First-principles data

Cd2NF (space group I41/amd, No. 141)
functional: HSE
density of states within about 0.2 eV of the Fermi level: 0.046 states/eV per atom

Zr3VC4 (space group Cmmm, No. 65)
functional: HSE
calculated band gap: 0.00 eV

In3Ga3Sb2P4 (space group Cm), +1.6% biaxial strain in the (001) plane
functional: r²SCAN
remark: without LO-TO splitting
highest zone-center phonon: 337 cm⁻¹

TaSi2C3 (space group P3m1, No. 156)
functional: PET-OMAD-S (machine-learned potential)
elastic constant C44: 49.27 GPa
Poisson's ratio (Hill average): 0.306
longitudinal speed of sound in a polycrystal: 7.074 km/s
transverse speed of sound in a polycrystal: 3.737 km/s
elastic Debye temperature: 549.5 K

V8TeSe3 (space group I4mm)
functional: r²SCAN+D3(BJ)
density of states within about 0.4 eV of the Fermi level: 0.758 states/eV per atom
highest zone-centre vibration of the computed cell: 333.7 cm⁻¹
energy of mixing from V2Se and V2Te in the P4/nmm structure: 3.680 meV/atom

Ni2Zn2Ge (space group P-3m1, No. 164)
functional: LAK
remark: doubtful: the average over energy may be far from the value at the Fermi level itself, and can even change the other way
density of states within about 0.2 eV of the Fermi level: 0.417 states/eV per atom

BaSiN2 (space group Cmce, No. 64)
functional: HSE
lattice constant a: 5.600 Å
lattice constant b: 11.43 Å
lattice constant c: 7.570 Å
density: 5.302 g/cm³
mean distance to the nearest neighbour: 1.999 Å
measured: a = 5.605, b = 11.361, c = 7.585 Å (150 K, X-ray diffraction, on the paper's own axes)

Si2Sb2TeSe5 (space group P1), at 2 GPa
functional: EV93
calculated smallest direct gap: 0.671 eV

Ca2AgZn (space group P4/mmm, No. 123)
functional: r²SCAN
resistivity from phonons at 300 K (in the basal plane): 12.98 μΩ cm
resistivity from phonons at 300 K (along c): 14.19 μΩ cm
electron-phonon coupling constant λ: 0.402
electrons' mean free path at 300 K: 7.832 nm

Ti6HfAl (space group P-6m2, No. 187)
functional: optB88-vdW
formation energy: -0.09 eV per atom

ScAlRh2 (space group Fm-3m, No. 225)
functional: SevenNet-l3i5 (machine-learned potential)
remark: without LO-TO splitting
highest zone-center phonon: 270 cm⁻¹

pyrite-type SiN2, uniaxially strained by +1% along [110]
functional: r²SCAN
remark: without LO-TO splitting
highest zone-center phonon: 1016 cm⁻¹